- BMg3N3 in P4/mmm: PBEsol atomic volume 10.7 A^3/atom [experimental value: BMg3N3 (P63/mmc): volume 12.46 Å³/atom (diffraction)]
- Ag2BiCl6Li in R3: r2SCAN atomic volume 24.5 A^3/atom
- CuF6Nb in Fm-3m: HSE06 computed min. direct gap 2.381 eV
- In2Al5As4P3 in R3m: LDA conduction-band effective mass 0.35 m_e
- BaCuInZn in R3m, on the lattice of BaPtZnIn: vdW-DF3-opt2 computed electronic band gap 0.00 eV
- B6V2W in P6/mmm: r2SCAN formation energy per atom -0.55 eV/atom
- HfTa in Fd-3m: PET-OMAD-S (machine-learned potential) atomic volume 19.2 A^3/atom
- AlGaO8Sb2 in P2: r2SCAN static dielectric constant 11.5
- Hf2Y in R-3m: r2SCAN resistivity ρ at 300 K 82.9 μΩ-cm
- AlNiZr2 in Pmm2: PET-OMat-S (machine-learned potential) atomic volume 18.1 A^3/atom
- NaCl-type SeSn, +1.2% uniaxial strain along [110]: HSE12s energy relative to the unstrained structure 0.728 meV/atom, σ (uniaxial, tension positive) 0.725 GPa
- AlAsGa5N5 in P3m1: PET-MAD-S 1.6 (machine-learned potential) elastic stiffness coefficient c44 71.88 GPa, polycrystalline Poisson's ratio ν (Hill average) 0.285, empirical-model Hv 11.45 GPa, polycrystalline P-wave velocity 6.684 km/s, speed of sound (shear waves, polycrystal) 3.664 km/s, Θ_D (elastic) 520.5 K